Calculated properties

1. CdZn3S2Se2 [P3m1], -3.6% biaxial strain in the (0001) plane: WC conduction-band effective mass 0.10 mₑ
2. potassium telluride [Fm3̄m, no. 225]: GGA-PBEsol (remark: doubtful) m_h* (harmonic average over directions) 2.436 mₑ
3. zinc-blende BeS [F-43m], -3% uniaxial strain along [001]: PBEsol+D3(BJ)-ATM m_h* (harmonic average over directions) 0.434 mₑ, strain energy E_s 4.756 meV per atom, uniaxial stress (+ tensile, − compressive) -3.567 GPa
4. FeNa₂O₃ [Cmc2₁, no. 36]: PBE0 (remark: doubtful: the step to a band edge, which was taken from another method's bands, may not hold here) computed E_gap 2.90 eV
5. alpha-germanium nitride: HSE06@PBE computed E_gap 3.72 eV
6. AlGa₅As₆ [P3m1, no. 156], -1.2% biaxial strain parallel to (0001): PW91 conduction-band effective mass 0.05 mₑ
7. A15 Mo3Si [Pm-3n]: DFT-LDA (remark: doubtful) N(E_F) 0.492 states/eV per atom
8. AlSc₅N₆ [P31m, no. 157]: r2SCAN meta-GGA m_h* (harmonic average over directions) 0.405 mₑ
9. PtHf₃ [P6₃/mmc, no. 194]: r2SCAN meta-GGA formation energy -0.42 eV per atom
10. ZrSrBaGeO₆ [F4̄3m, no. 216]: r2SCAN meta-GGA formation energy -3.08 eV per atom
11. gamma-silicon nitride, +1.2% biaxial strain parallel to (001): GFN1-xTB (tight binding) atomic volume 9.2 Å³/atom; vs lab value: unstrained Si3N4 (P63/m): volume 10.39 Å³/atom (200 K, diffraction)
12. wurtzite zinc selenide [P6₃mc, no. 186], +3% biaxial strain parallel to (0001): PET-MAD-S 1.6 (machine-learned potential) (remark: without LO-TO splitting) ω_max(Γ) 207 cm^-1; vs lab value: unstrained ZnSe (zinc blende, F-43m): highest zone-centre phonon 205 cm⁻¹ (powder, 300 K, Raman scattering)